Computed values

Mg-Li-Bi compound MgLiBi (space group F-43m, No. 216), (110) face, film thickness 4.6 Å / rSCAN (remark: doubtful: the cells may differ in a second way, such as a distortion that only some of them made, so their differences needn't come from the stated change) / electron affinity 3.13 eV
CaAgGaSb2 (calcium silver gallium antimonide) (space group P3m1, No. 156), (11-20) face, film thickness 9.1 Å / PBEsol / average nearest-neighbor distance ⟨d_NN⟩ 2.758 Å / film thickness measured between the outermost atomic centers 7.925 Å / min. internuclear distance 2.604 Å
KBiS2 (space group R-3m), (10-10) surface, 7.2 Å film / HSE06@PBE / calculated minimum direct energy gap 1.055 eV; vs measured: bulk KBiS2 (alloy, Fm-3m): band gap 1.23 eV (diffuse reflectance)
GeMgO4Zn (space group Imma, No. 74) / RPBE (remark: doubtful) / directionally averaged hole effective mass (harmonic mean) 2.646 m0
SrPbTi2O6 (strontium lead titanium oxide) (space group Fm-3m, No. 225) / r²SCAN / formation energy per atom -3.03 eV per atom
Al-Ru compound AlRu, (110)-oriented slab, ~8 Å thick, outermost Al replaced by Ga / LDA / average nearest-neighbor distance ⟨d_NN⟩ 2.540 Å / thickness t measured between outermost atomic centres 6.403 Å / d_NN between a substituted site and the rest of the film 2.564 Å
PbTe (lead telluride) (space group P63/mmc, No. 194), (010) face, film thickness 15.5 Å / optB86b-vdW / calculated minimum direct energy gap 0.434 eV; vs measured: bulk PbTe (rocksalt, Fm-3m): smallest direct gap 0.32 eV (300 K, direct)
Zr-Nb compound ZrNb2 (space group Fd-3m, No. 227), hafnium incorporated on the zirconium sublattice, doped with 12.5% hafnium / PBEsol / cell length a 7.754 Å / average bond length at the dopant site (16 nearest neighbors) 3.239 Å / change in cell volume per atom -0.139 %
CNZr2 (space group P-3m1, No. 164) / SCAN / mean density of states in a window of roughly ±0.4 eV centred on E_F 0.216 states/eV per atom
GeN4Si2 (space group Pm, No. 6), neutral nitrogen monovacancy (site 1 of 8), periodic cell with 28 atoms / revPBE+D3(BJ) (remark: doubtful: the moment doesn't fit the electron count, so bands are partly filled on this k-mesh) / calculated maximum bandgap in the neighbourhood of the Fermi energy 1.177 eV / calculated highest occupied to lowest unoccupied eigenvalue gap 0.000 eV
Ti3CN2 (space group Immm) / MACE-MPA-0 (machine-learned potential) / arithmetic mean of the Voigt and Reuss shear moduli 206.1 GPa / VRH-averaged elastic modulus E 498.1 GPa
ZrNb2C3 (zirconium niobium carbide) (space group Immm, No. 71) / PET-MAD-S 1.6 (machine-learned potential) / atomic volume 11.8 Å3/atom
Cu4TiS4 (copper titanium sulfide) (space group I-42m, No. 121), (001) face, film thickness 15.7 Å / PBEsol / electron affinity 4.71 eV
Rh-Pt-Cu compound RhPtCu6 (space group P-6m2, No. 187), neutral platinum on the copper site (site 1 of 2), 24-atom supercell, referenced to the pure elements / PBEsol / E_f 0.04 eV
Pd-Au compound PdAu (space group P4/nmm, No. 129) / RPBE (remark: doubtful) / mean density of states in a window of roughly ±0.2 eV centred on E_F 0.811 states/eV per atom
BiBr6Sb (space group C2, No. 5), two-dimensional crystal, 1 monolayer / PBE+D3(BJ) / formation energy per atom -0.85 eV per atom